Computed values

## Cd6SeTe5 (P3m1, #156)
GGA-PBEsol results
energy of formation: -0.40 eV per atom

## CdMnSSe (Cm, #8), under +1.2% shear between [010] and [001]
GGA-PBEsol results
calculated band gap: 0.87 eV

## tungsten trisulfide (P-42_1m, #113)
r²SCAN results
remark: doubtful: it includes the strain energy of another functional's geometry
energy of formation: -0.28 eV per atom

## Mo6RuNi (Pm-3)
PET-OMat-S (machine-learned potential) results
bulk modulus: 252 GPa

## Mg14HfSn (Amm2, #38)
MS2 results
density of states within about 0.4 eV of the Fermi level: 0.471 states/eV per atom

## GaAl2PAs2 (P3m1)
HSE06@PBE results
calculated smallest direct gap: 1.892 eV

## Sr2HfGeO6 (Fm-3m, #225), same cell size and shape as Sr2HfSnO6
GGA-PBE results
calculated smallest direct gap: 2.915 eV

## Cs2AgAlI6 (P4/mmm, #123)
GGA-PBE results
density: 4.644 g/cm³
mean distance to the nearest neighbour: 3.084 Å
lattice constant a: 5.879 Å
lattice constant c: 12.02 Å
mean distance from the Ag site to its 6 nearest neighbours: 3.072 Å

## MgHgF4 (Cmmm, #65), -0.8% (100) biaxial strain
GGA-PBE results
lowest optical phonon at the zone centre (negative if imaginary): 35.64 cm⁻¹
mean electronic relative permittivity: 2.635

## ScInN2 (R-3m, #166)
MACE-MPA-0+D3(BJ) (machine-learned potential) results
bulk modulus: 182 GPa

## InGaPAs (P1, #1), P1-type order, 58% pairs of dissimilar atoms
GGA-PBE results
volume: 25.0 Å³ per atom

## tantalum pentoxide (Pmmn, #59)
GGA-PBE results
remark: doubtful: it includes the strain energy of another functional's geometry
energy relative to the Pmm2 structure: -47.82 meV/atom

## CsNaNiF6 (F-43m)
PBE+U results
remark: doubtful
hole mass (harmonic mean over directions): 4.810 m_e

## KLiTa2O6 (R32)
GGA-PBEsol results
hole mass (harmonic mean over directions): 2.163 m_e

## VReS2Se2 (P3m1, #156), same cell size and shape as TaReS2Se2
PBE+D3(BJ) results
net moment: 0.14 μB per atom

## ZrSnSe4 (C2/m, #12), +2% uniaxial deformation along [001], cell otherwise fixed
r2SCAN+D3(BJ) results
density of states within about 0.2 eV of the Fermi level: 0.169 states/eV per atom
energy relative to the unstrained cell: 2.849 meV/atom
uniaxial stress, positive in tension: 1.772 GPa

## HfZrMoN3 (Imm2)
GGA-PBEsol results
volume: 11.5 Å³ per atom

## B6P5As (Cm, #8)
r2SCAN+D3(BJ) results
remark: doubtful: it includes the strain energy of another functional's geometry
energy of formation: -0.43 eV per atom

## Li2CrTe2 (P-4m2, #115)
WC results
remark: doubtful: it includes the strain energy of another functional's geometry
energy of formation: -0.46 eV per atom

## InSe, sheet
r²SCAN results
electron affinity: 4.26 eV

## Cd2Zn2Se2TeS (P3, #143)
Stillinger-Weber (force field) results
shear modulus (Hill average): 31.85 GPa
Young's modulus (Hill average): 82.04 GPa
highest zone-centre vibration of the computed cell: 414.0 cm⁻¹
energy relative to the P3m1 order: -18.46 meV/atom

## La2YAl3O9 (Cmmm), -0.8% biaxial strain in the (001) plane
GGA-PBE results
volume: 10.7 Å³ per atom

## lead(II) oxide, free-standing 2D crystal, +1% uniaxial strain along the shortest lattice vector
GGA-PBEsol results
calculated band gap: 2.64 eV

## LiAg3 (P6_3/mmc, #194), +2% (0001) biaxial strain
GGA-PBEsol results
strain normal to the (0001) plane: -1.907 %

## GaAlN2 (R3m, #160), +2% (0001) biaxial strain
PET-MAD-S 1.6 (machine-learned potential) results
volume: 11.3 Å³ per atom

## HfTiO4 (Cmmm)
SevenNet-0 (machine-learned potential) results
energy of formation: -3.29 eV per atom
lab value: HfTiO4 (orthorhombic alpha-PbO2 type, disordered, Pbcn): formation enthalpy = -2034 kJ/mol (powder, 298 K, oxide-melt solution calorimetry with tabulated oxide enthalpies)

## In2PCl (P-6m2, #187), at p = 6 GPa
rev-vdW-DF2 results
change in volume: -24.60 %

## Cd2ZnTe3 (Imm2, #44)
PBE0 results
calculated band gap: 2.36 eV

## CsCl-type IrAl, -3% uniaxial deformation along [111], cell otherwise fixed
LDA results
lowest optical phonon at the zone centre (negative if imaginary): 299.3 cm⁻¹

## cubic strontium manganite
r²SCAN results
remark: not the ground state
largest spin moment on one atom: 2.707 μB
lab value: ordered moment = 2.6 μB (cubic, for Mn, 77 K)

## BiCu2InO4 (P2/m, #10)
MACE-MPA-0 (machine-learned potential) results
remark: without LO-TO splitting
top optical phonon: 577 cm⁻¹

## PZT 50/50 (P4/mmm, #123)
HSEsol results
remark: doubtful: the step to a band edge, which was taken from another method's bands, may not hold here
calculated smallest direct gap: 3.541 eV